DFT results

| Formula | Space group | Method | Result | lab value |
|---|---|---|---|---|
| cubic KTaO₃ | - | r2SCAN meta-GGA | atomic volume 12.7 Å³ per atom | volume 12.69 Å³/atom (298 K, diffraction) |
| TaPd5Zn4 | P4/mmm | HSE06 hybrid DFT | calculated band gap 0.00 eV | - |